We ran r2SCAN on BaSrAsI in R3m (+1.6% biaxial strain in the (11-20) plane) and found that its energy difference ΔE with respect to the unstrained lattice is 3.251 meV per atom and its average in-plane stress (σxx + σyy)/2 (tensile > 0) is 0.813 GPa.
When LaAlCO in P6_3mc is calculated with PET-MAD-S 1.6 (machine-learned potential), the cell volume per atom is 15.3 Å3/atom.
When the titanium cobalt silicide TiCoSi in P4/nmm is calculated with r2SCAN, the E_form is -0.71 eV/atom.
When ordered Cd0.5Hg0.5S in Pmn2_1 (keeping the CdHgSe2 lattice) is calculated with TASK, the computed band-gap energy is 1.12 eV.
We ran SCAN+rVV10 on intermetallic Ca3Al4Ga2 in P-62m and found that its computed band-gap energy is 0.00 eV.
We ran r2SCAN+D3(BJ)-ATM on the tin platinum selenide SnPt3Se8 in C2/m and found that its E_form is -0.46 eV/atom.
We ran r2SCAN+rVV10 on Pb4F4I3Br in I4mm and found that its E_form is -1.86 eV/atom.
When Cd2InPN4 in Pmn21 (on the lattice of Mg2InPN4) is calculated with DD-RSH-CAM, the computed min. direct gap is 2.574 eV.
When Cs2ZnSiTe4 in I-42m is calculated with PET-OMat-S (machine-learned potential), the bulk elastic modulus is 15 GPa.
When Mg2GeO4 in I-42m is calculated with OFR2, the cell volume per atom is 13.2 Å3/atom. Measurements on Mg2GeO4 (Fd-3m) find a volume of 10.01 Å³/atom (diffraction).
When AgAlGeS4 in I-4 is calculated with PBEsol, the conduction-band effective mass is 0.34 m₀.
We ran PBEsol on ordered La2Se0.75S2.25 in Pm and found that its conduction-band effective mass is 0.44 m₀.
We ran r2SCAN on ScLiO2 in P63/mmc and found that its E_form is -3.08 eV/atom.
When the titanium zinc boride Ti3ZnB4 in Pmmm is calculated with r2SCAN-L (remark: doubtful: it includes the strain energy of another functional's geometry), the E_form is -0.83 eV/atom.
We ran PBEsol on intermetallic Zr3Au2In in P4/mmm and found that its lowest optical-branch frequency at the BZ center (negative for an imaginary mode) is 60.89 1/cm, its phonon-limited basal-plane resistivity at room temperature is 25.16 micro-ohm cm, its ρc (phonon-limited, 300 K) is 36.11 micro-ohm cm, its e-ph coupling constant is 0.583 and its electron MFP at room temperature is 4.313 nm.
When Hf4N4At3Br in Fmm2 is calculated with optB88-vdW (remark: doubtful: it includes the strain energy of another functional's geometry), the E_form is -1.78 eV/atom.
We ran PBEsol on the tungsten niobium carbide W2Nb3C5 in P-6m2 and found that its stiffness matrix element C33 is 818.1 GPa, its stiffness matrix element C44 is 135.5 GPa, its isotropic Poisson ratio (VRH) is 0.275, its aggregate compressional wave velocity VP is 7.229 km/s, its isotropic aggregate VS is 4.030 km/s and its Debye characteristic temperature from elastic data is 603.0 K.
We ran r2SCAN on intermetallic Ti2Ni in I4/mcm (keeping the Hf2Ni lattice) and found that its lowest optical-branch frequency at the BZ center (negative for an imaginary mode) is 56.13 1/cm.
When the scandium selenide Sc2Se3 in R-3c is calculated with PET-OMAD-S (machine-learned potential), the G_VRH is 30.36 GPa, the Young's modulus E in the Hill approximation is 79.12 GPa, the stiffness matrix element C11 is 98.66 GPa, the stiffness matrix element C12 is 46.56 GPa, the stiffness matrix element C13 is 51.27 GPa and the stiffness matrix element C33 is 107.9 GPa.
We ran r2SCAN on intermetallic Ir6Zn3ZrAl2 in Immm (biaxially strained by -0.75% in the (100) plane) and found that its computed band-gap energy is 0.00 eV.
When Cu2MoBr6 in R-3 (-1.2% biaxial strain in the (0001) plane) is calculated with HSEsol, the magnetization M is 0.22 μB per atom.
We ran v2-sregTM on brownmillerite Ca2Co2O5 in Ima2 (remark: not the ground state) and found that its mean density of states in a window of roughly ±0.4 eV centred on EF is 0.251 states/eV per atom, its spin polarization around the Fermi energy is -14.47 % and its maximum local spin moment is 2.833 μB.
When tetragonal scheelite BiVO4 is calculated with HSE06, the computed band-gap energy is 3.41 eV.
When the magnesium zirconium nitride MgZrN2 in Pnma (keeping the MgTiN2 lattice) is calculated with r2SCAN, the mean nearest-neighbor separation is 2.004 Å and the mean Zr-site bond distance (CN = 5) is 2.073 Å.
When Sc3Ru2Al in P4/mmm is calculated with r2SCAN (remark: without LO-TO splitting), the ω_max(Γ) is 328 1/cm.
When the calcium cobalt oxide Ca2CoO3 in P-3m1 is calculated with optB88-vdW, the magnetization M is 0.50 μB per atom.
We ran PBEsol on Al3GaC2O2 in Fmm2 (-1.6% uniaxial strain along [010]) and found that its cell volume per atom is 11.4 Å3/atom.
We ran MACE-MPA-0 (machine-learned potential) on ordered Cd0.5Zn0.5O in I-42d and found that its cell volume per atom is 14.5 Å3/atom.
We ran evGW0@PBEsol on Au3TaSe4 in P-43m and found that its computed band-gap energy is 0.96 eV.
When the bismuth scandium indium oxide Bi2ScInO in P4/mmm is calculated with MACE-MPA-0 (machine-learned potential) (remark: without LO-TO splitting), the ω_max(Γ) is 448 1/cm.
We ran LDA on the sodium silver fluoride NaAgF6 in R-3 and found that its cell volume per atom is 12.3 Å3/atom.
We ran BEEF-vdW on BeMgSi2As4 in I-42m and found that its E_form is -0.18 eV/atom.